Simulation summary

PET-OMat-S (machine-learned potential) run on tetragonal GeIn2S2Te2 (#119) finished: min. optical phonon freq. at Γ (imag. as negative) = -120.6 cm-1
EAM (force field) run on hexagonal close-packed zirconium, under uniaxial strain of -0.5% in the [0001] direction finished: min. optical phonon freq. at Γ (imag. as negative) = 87.52 cm-1
MACE-MPA-0 (machine-learned potential) run on orthorhombic CrFe2B3 (#38) finished: min. optical phonon freq. at Γ (imag. as negative) = 156.3 cm-1
PBE+D3(BJ) run on zinc blende boron monophosphide (#216), under uniaxial strain of -1% in the [111] direction finished: min. optical phonon freq. at Γ (imag. as negative) = 824.2 cm-1, average electronic part of the relative permittivity = 9.183; vs experiment: unstrained BP (zincblende, F-43m): electronic permittivity 8.6
PET-OMat-S (machine-learned potential) run on monoclinic Pb2ZnS2Se (#8) (remark: doubtful: the cell's symmetry or starting geometry may have kept it from a lower structure) finished: min. optical phonon freq. at Γ (imag. as negative) = 22.02 cm-1
DFT (PBEsol) run on cubic IrSn2 (#225), under 2 GPa pressure finished: min. optical phonon freq. at Γ (imag. as negative) = 151.6 cm-1
GFN1-xTB (tight binding) run on orthorhombic ordered Ge0.875Si0.125 (#25), (100) plane strained biaxially by -1.5% finished: min. optical phonon freq. at Γ (imag. as negative) = 57.38 cm-1
DFT (PBE) run on trigonal ordered InP0.25As0.75 (#156) finished: min. optical phonon freq. at Γ (imag. as negative) = 33.17 cm-1
DFT (PBEsol) run on tetragonal K2HF (#123), (110) plane strained biaxially by +3% finished: min. optical phonon freq. at Γ (imag. as negative) = 84.63 cm-1, average electronic part of the relative permittivity = 2.372, orientationally averaged refractive index in the long-wavelength limit = 1.540
DFT (PBEsol) run on βII-trilithium vanadate finished: min. optical phonon freq. at Γ (imag. as negative) = 141.4 cm-1, average electronic part of the relative permittivity = 3.248, orientationally averaged refractive index in the long-wavelength limit = 1.802
DFT (PBEsol) run on BaTe2 (I4/mcm), +2% biaxial strain in the (001) plane finished: min. optical phonon freq. at Γ (imag. as negative) = -25.03 cm-1
PET-OMat-S (machine-learned potential) run on rhombohedral CoNi2Al (#166) finished: min. optical phonon freq. at Γ (imag. as negative) = 103.9 cm-1
ADP (force field) run on monoclinic TaCu (#12) (remark: doubtful: it relaxed to a cell whose proportions differ from the given one's by over 8%) finished: min. optical phonon freq. at Γ (imag. as negative) = -37.13 cm-1
PBE+D3(BJ) run on S (P3221), at 3 GPa finished: min. optical phonon freq. at Γ (imag. as negative) = 186.9 cm-1, average electronic part of the relative permittivity = 8.790, orientationally averaged refractive index in the long-wavelength limit = 2.965; vs experiment: S (α, orthorhombic, Fddd) at ambient pressure: refractive index 2.0377 (at 589 nm, orthorhombic)
DFT (PBEsol) run on monoclinic ordered Ge0.25Si0.75 (#10), (001) biaxial strain, ε_∥ = +2.4%, ε_⊥ = 0 finished: min. optical phonon freq. at Γ (imag. as negative) = 76.91 cm-1
SevenNet-l3i5 (machine-learned potential) run on tetragonal Mo2HfCN2 (#139) finished: min. optical phonon freq. at Γ (imag. as negative) = -244.2 cm-1
DFT (PBEsol) run on rutile germanium(IV) oxide (#136) finished: min. optical phonon freq. at Γ (imag. as negative) = 150.7 cm-1, average electronic part of the relative permittivity = 4.409, orientationally averaged refractive index in the long-wavelength limit = 2.100; vs experiment: electronic permittivity 4.4 (along c), refractive index 2.05 (tetragonal, rutile)
DFT (PBEsol) run on monoclinic ordered NiGe0.4Si0.6 (#12) finished: min. optical phonon freq. at Γ (imag. as negative) = 57.92 cm-1
r2SCAN meta-GGA run on orthorhombic In2GaSb2As (#44) finished: min. optical phonon freq. at Γ (imag. as negative) = 46.99 cm-1
DFT (PBEsol) run on Fe3Ag (Pm-3m) finished: min. optical phonon freq. at Γ (imag. as negative) = 148.0 cm-1
SevenNet-0 (machine-learned potential) run on TiW (Pm-3m), -1.2% uniaxial strain along [111] finished: min. optical phonon freq. at Γ (imag. as negative) = 161.2 cm-1
DFT (PBEsol) run on orthorhombic Sb3GaPAs3 (#25) finished: min. optical phonon freq. at Γ (imag. as negative) = 48.02 cm-1
DFT (PBEsol) run on magnesium aluminium oxide spinel (#227), (001) plane strained biaxially by -1% finished: min. optical phonon freq. at Γ (imag. as negative) = 251.8 cm-1, average electronic part of the relative permittivity = 3.077, orientationally averaged refractive index in the long-wavelength limit = 1.754, birefringence (n_e − n_o) = 0.006; vs experiment: unstrained MgAl2O4 (Fd-3m): electronic permittivity 2.95 (square of refractive index, labelled sodium D line); unstrained MgAl2O4 (spinel, Fd-3m): refractive index 1.715 (at 589 nm)
GFN1-xTB (tight binding) run on Ga5P3As2 (R3m) finished: min. optical phonon freq. at Γ (imag. as negative) = 42.08 cm-1
SevenNet-l3i5 (machine-learned potential) run on rhombohedral Cs2SeBr3I3 (#160) finished: min. optical phonon freq. at Γ (imag. as negative) = 14.68 cm-1
rigid-ion Morse (force field) run on orthorhombic Ba2SrZr3O9 (#65) finished: min. optical phonon freq. at Γ (imag. as negative) = 72.15 cm-1
PBE+D3(BJ) run on orthorhombic ordered W0.25Mo0.75S2 (#25) finished: min. optical phonon freq. at Γ (imag. as negative) = 34.06 cm-1
PET-OMat-S (machine-learned potential) run on GeSi2 (Imma), at 4.5 GPa finished: min. optical phonon freq. at Γ (imag. as negative) = 96.89 cm-1
SevenNet-0+D3(BJ) (machine-learned potential) run on orthorhombic ordered AlAs0.5Sb0.5 (#25) finished: min. optical phonon freq. at Γ (imag. as negative) = 41.63 cm-1
DFT (PBE) run on IrCo2Ni (P4/mmm), at 8 GPa finished: min. optical phonon freq. at Γ (imag. as negative) = 126.6 cm-1
PET-OMat-S (machine-learned potential) run on hexagonal MnGa2SnO6 (#187) finished: min. optical phonon freq. at Γ (imag. as negative) = 55.76 cm-1
DFT (PBE) run on hexagonal lithium iodide, (0001) plane strained biaxially by +2.4% finished: min. optical phonon freq. at Γ (imag. as negative) = 35.36 cm-1, average electronic part of the relative permittivity = 3.117, orientationally averaged refractive index in the long-wavelength limit = 1.766, birefringence (n_e − n_o) = 0.017; vs experiment: unstrained LiI (NaCl type, Fm-3m): refractive index 1.96 (single crystal, at 470 nm); unstrained LiI (phase not stated): electronic permittivity 3.8 (square of refractive index)